Simulation summary

DFT-PBEsol run on ordered Sn0.5Si0.5C (space group P-4m2, #115) finished: static dielectric constant = 12.3
PBE0@PBE run on Cl2CsI (space group R-3m, #166), +3% shear strain between [0001] and [1-100] finished: calculated smallest direct gap = 4.375 eV
rSCAN run on MnP-type FeP (space group Pnma) finished: largest spin moment on one atom = 1.366 μB; vs experiment: ordered moment 0.46 μB (MnP-type orthorhombic, helimagnetic, for Fe, neutron diffraction)
PET-MAD-S 1.6 (machine-learned potential) run on GaIn4N6Sc (space group Cm, #8) finished: shear modulus (Hill average) = 58.87 GPa, Young's modulus (Hill average) = 155.3 GPa, Poisson's ratio (Hill average) = 0.319, longitudinal speed of sound in a polycrystal = 5.964 km/s, transverse speed of sound in a polycrystal = 3.076 km/s, elastic Debye temperature = 419.2 K
DFT-HSE06 run on double perovskite Ba2O6ScTa, P4/mmm order with 100% unlike pairs (remark: doubtful: it includes the strain energy of another functional's geometry) finished: energy relative to the Pmm2 order = -63.70 meV/atom
DFT-PBEsol run on Ag2GaLi4Zn (space group R3m, #160) finished: volume = 14.8 Å³ per atom
DFT-PBE run on wurtzite GaP (space group P6_3mc, #186) finished: electron effective mass = 0.18 electron masses; vs experiment: GaP (F-43m): electron mass 0.35 m_e (298 K)
DFT-PBE run on LuAu3Al7 (space group R-3c), +1% uniaxial strain along [11-20] finished: volume = 18.1 Å³ per atom; vs experiment: unstrained LuAu3Al7 (R-3c): volume 17.52 Å³/atom (diffraction)
SevenNet-l3i5 (machine-learned potential) run on CoFeMnNi (space group Pmmm, #47) (remark: doubtful: it relaxed to a cell whose proportions differ from the given one's by over 8%) finished: lowest optical phonon at the zone centre (negative if imaginary) = 100.5 cm⁻¹
MACE-MPA-0 (machine-learned potential) run on Al2CoPt (space group P3m1, #156) finished: volume = 14.3 Å³ per atom
RPBE run on Fe2MnNi9 (space group P4/mmm, #123) (remark: doubtful: it includes the strain energy of another functional's geometry) finished: formation energy = -0.08 eV per atom
CHGNet 0.3.0 (machine-learned potential) run on Co17Th2 (space group R-3m, #166), +3% uniaxial strain along [11-20] finished: volume = 13.0 Å³ per atom
optB88-vdW run on AuCu3-type YSn3 (space group Pm-3m) finished: formation energy = -0.45 eV per atom; vs experiment: formation enthalpy -0.5421 eV/atom (calorimetry)
DFT-PBEsol run on Ag3AsCa3PSb (space group P-6, #174), +1% biaxial strain in the (0001) plane finished: strain normal to the (0001) plane = -0.781 %
DFT-r2SCAN run on Pd8Ge3Si (space group P-6m2) finished: volume = 14.8 Å³ per atom
DFT-PBEsol run on cubic Rb2Se finished: calculated smallest direct gap = 2.167 eV
DFT-PBEsol run on MnSnO3 (space group R3c), +2% biaxial strain in the (0001) plane, other dimensions held finished: magnetic moment = 0.00 μB per atom
DFT-PBEsol run on Co5Fe3 (space group Pm, #6) finished: volume = 10.8 Å³ per atom
DFT-PBE run on Hf2O6Ti (space group C222, #21), +1.2% shear strain between [100] and [010] finished: calculated band gap = 4.24 eV
DFT (LDA) run on Cs2GeBrI5 (space group I4mm) finished: bulk modulus = 18 GPa
DFT-HSE06 run on HfN4VZr2 (space group Pmm2, #25), on the lattice of HfZr2TiN4 finished: largest spin moment on one atom = 2.213 μB
DFT-PBEsol run on Cr4N5Nb (space group Immm, #71) finished: density of states within about 0.2 eV of the Fermi level = 0.683 states/eV per atom, spin polarisation near the Fermi level = 46.11 %, largest spin moment on one atom = 2.368 μB
GW (G0W0 from PBE) run on AlBGaN3 (space group P3m1, #156), at 10 GPa finished: calculated smallest direct gap = 5.078 eV
DFT-PBE run on Mg3S2Se (space group P3m1) finished: calculated smallest direct gap = 2.639 eV